Calculated properties

| Formula | Space group | experiment | Functional | Calculated band gap E_g [eV] |
|---|---|---|---|---|
| Sr2CaWO6 | No. 14 | optical gap = 3.6 eV (at room temperature, from the onset of optical absorption) | DD-r2SCANH with spin-orbit coupling | 5.65 |
| Ni6Mo2Sb2O17 | No. 155 | - | r2SCAN+U+rVV10 | 2.11 |